Calculated properties

## MgCN2 (No. 122)
r²SCAN results
me*: 0.71 m_e

## BaIrGa2 (P63/mmc), Zn substituting for Ga, 1 in 16
r2SCAN+rVV10 results
energy of substitution: 0.6 eV

## Ga2MnMg6(10-10) slab (No. 189), 6.9-Å-thick slab
PBEsol results
remark: not the ground state
net spin moment: 0.4 Bohr magnetons per atom

## Cu3SnSb (P21/m)
PBEsol results
N(E) within ~0.4 eV of EF: 0.366 states/eV per atom
G_Hill: 19.49 GPa
VRH Young's modulus: 54.93 GPa
largest normal-mode wavenumber at the simulation cell's Brillouin-zone center: 190.2 cm⁻¹
Voigt-Reuss-Hill Poisson ratio ν_VRH: 0.409
longitudinal acoustic velocity (polycrystalline average): 3.844 km/s

## Cu2HfS3 (C2/m), (110) surface, 3.6 Å film
PBEsol results
calculated electronic band gap: 1.2 eV

## Bi4S3Te3 (No. 8)
HSE06 results
calculated widest band gap in the vicinity of the Fermi level: 0.748 eV
calculated HOMO-LUMO energy gap ΔEHL: 0.748 eV
measured: Bi2Te1.5S1.5 (alloy, R-3m): band gap 0.2 eV (ARPES at 10-80 K)

## Co2Sr3O4Cl2(101) slab (No. 139), 3.8-Å-thick slab
HSE06 results
largest local magnetic moment (spin contribution): 2.532 Bohr magnetons

## Rh2V, slab cut parallel to the (100) plane, thickness of about 10 Å, with substitution of the outermost Rh by Ni
HSE06 results
calculated electronic band gap: 0.0 eV